Al3Lu4N7 (R3m)
functional: r2SCAN meta-GGA
ΔHf: -1.61 eV atom⁻¹

Cu3S3SeV (R3m), +0.75% strain applied along the [11-20] axis
functional: r2SCAN meta-GGA
unit-cell edge length c: 9.199 angstrom
crystallographic density Dx: 4.315 g/cm³
mean nearest-neighbour distance: 2.247 angstrom
distance from copper to the closest atom in its first coordination shell: 2.273 angstrom
largest Cu–ligand distance in the first coordination shell: 2.740 angstrom
average lateral strain: -0.200 %

F6NaRbZn (P312)
functional: DFT (PBEsol)
remark: doubtful: a missing or small moment may come from starting with too little spin, or none
lowest ω_opt(Γ) (< 0 if imaginary): 29.88 1/cm

AgLiSe4SiZn (I-4)
functional: r2SCAN meta-GGA
ΔHf: -0.70 eV atom⁻¹

w-BN (P63mc)
functional: DFT-LDA
atomic volume: 5.7 Å^3/atom
expt.: BN (F-43m): volume = 5.91 Å³/atom (diffraction)

AuCaGe (P63/mmc), in the unit cell of CaPtGe
functional: rev-vdW-DF2
near-Fermi-level density of states (DOS, window half-width ≈ 0.2 eV): 0.709 states/eV per atom

ClIO2Tl2 (Pmm2), (001) in-plane biaxial strain of +1.2%
functional: HSE06+D3(BJ)
theoretical Eg (direct): 0.914 eV
strain energy: 2.326 meV atom⁻¹
half-trace of the in-plane stress tensor (compression negative): 1.444 GPa

B1 niobium carbide, +1.5% strain applied along the [111] axis
functional: MEAM (force field)
strain energy: 3.685 meV atom⁻¹
uniaxial stress σ (positive in tension): 6.679 GPa

CoNi3Sc6Zn2 (I4mm), (001) in-plane biaxial strain of +0.8%
functional: optB88-vdW
near-Fermi-level density of states (DOS, window half-width ≈ 0.4 eV): 0.727 states/eV per atom

lanthanum yttrium oxide (P-6m2)
functional: PET-MAD-S 1.6 (machine-learned potential)
lowest ω_opt(Γ) (< 0 if imaginary): 95.23 1/cm
κl,avg (300 K): 12.29 W/(m K)
in-plane (⊥ c) lattice thermal conductivity at 300 K: 9.873 W/(m K)
lattice thermal conductivity κL along c at 300 K: 17.13 W/(m K)
orientation-averaged phonon thermal conductivity at 300 K for isotopically pure material: 12.30 W/(m K)

BiBr2I4Li2Tl (P1)
functional: r2SCAN meta-GGA
lowest ω_opt(Γ) (< 0 if imaginary): 27.14 1/cm
direction-averaged optical dielectric constant: 4.377
isotropically averaged refractive index n(λ → ∞): 2.092

yttrium tantalate (C2/m)
functional: r2SCAN meta-GGA
remark: without LO-TO splitting
highest-frequency Γ mode without LO–TO splitting: 854 1/cm
expt.: YTaO4 (C2/c): highest zone-centre phonon = 825 cm⁻¹ (powder, Raman at room temperature)

AlCLaTi2 (P4/mmm)
functional: HSE06 hybrid DFT
remark: doubtful: the cells may be in different spin or electronic states, so their differences needn't come from the stated change
near-Fermi-level density of states (DOS, window half-width ≈ 0.2 eV): 0.727 states/eV per atom

Hf2Sb3Sn (P-4m2), (100) in-plane biaxial strain of +1.5%
functional: AM05
near-Fermi-level density of states (DOS, window half-width ≈ 0.2 eV): 0.384 states/eV per atom

F6InLa (Fm-3m)
functional: DFT (PBEsol)
bulk modulus K: 76 GPa

As2Mg2Sr (P-3m1)
functional: r2SCAN meta-GGA
atomic volume: 25.0 Å^3/atom

GaN2Sc (Pmmn)
functional: WC
theoretical energy band gap: 1.39 eV

ZnO (F-43m), +1.6% biaxial strain in the (110) plane
functional: DFT (PBEsol)
strain energy: 3.345 meV atom⁻¹
half-trace of the in-plane stress tensor (compression negative): 3.486 GPa

Mo4NbRu (Cmm2)
functional: TPSS
magnetic moment per atom: 0.12 μB/atom

SiSn (P63mc)
functional: GW (G0W0 from PBE)
theoretical Eg (direct): 0.592 eV

AlNi2Ta (Fm-3m)
functional: WC
ΔHf: -0.49 eV atom⁻¹

Al2BiO6Sc (R3)
functional: r2SCAN meta-GGA
ΔHf: -2.90 eV atom⁻¹

VPt3 (Pm-3m), -3% uniaxial strain along [001]
functional: r²SCAN+rVV10
theoretical energy band gap: 0.00 eV

Pb3S4Se2Sn3 (P3m1), +2% strain applied along the [0001] axis
functional: r2SCAN meta-GGA
remark: without LO-TO splitting
highest-frequency Γ mode without LO–TO splitting: 235 1/cm

Ir2O8TiV (Immm)
functional: DFT (PBEsol)
near-Fermi-level density of states (DOS, window half-width ≈ 0.4 eV): 0.424 states/eV per atom
spin polarization near the Fermi level: 17.55 %
modulus of rigidity (Hill average): 98.37 GPa
Young's modulus (Voigt–Reuss–Hill average): 263.1 GPa
largest local spin magnetic moment μ_spin: 0.426 μB
ν (Hill average): 0.337

LiS8 (P-1), at 4.5 GPa
functional: HSE06+D3(BJ)
near-Fermi-level density of states (DOS, window half-width ≈ 0.2 eV): 0.181 states/eV per atom

Ga2STe (R3m)
functional: r²SCAN+D3(BJ)-ATM
near-Fermi-level density of states (DOS, window half-width ≈ 0.2 eV): 0.225 states/eV per atom
mean magnitude of the group velocity on the Fermi surface: 7.384 10⁵ m/s

La2MgNTl (P4/mmm)
functional: DFT (PBEsol)
crystallographic density Dx: 7.448 g/cm³
mean nearest-neighbour distance: 2.593 angstrom
a: 5.086 angstrom
unit-cell edge length c: 4.487 angstrom
Tl-site bond length averaged over the 12 nearest neighbours: 3.459 angstrom

S4Se2V2Zr (P-3m1), (0001) plane strained biaxially by -2.25%, remaining dimensions unchanged
functional: rVV10
near-Fermi-level density of states (DOS, window half-width ≈ 0.2 eV): 0.395 states/eV per atom
spin polarization near the Fermi level: 53.37 %
largest local spin magnetic moment μ_spin: 1.024 μB
strain energy: 9.843 meV atom⁻¹
half-trace of the in-plane stress tensor (compression negative): -3.516 GPa

H2HfS (R3m)
functional: r²SCAN+SOC
ΔHf: -1.01 eV atom⁻¹

MoO6Pb3 (R-3)
functional: DFT-LDA
directionally averaged hole effective mass (harmonic mean): 0.543 m0

V2AlC MAX phase (P63/mmc)
functional: SCAN+rVV10
near-Fermi-level density of states (DOS, window half-width ≈ 0.2 eV): 0.531 states/eV per atom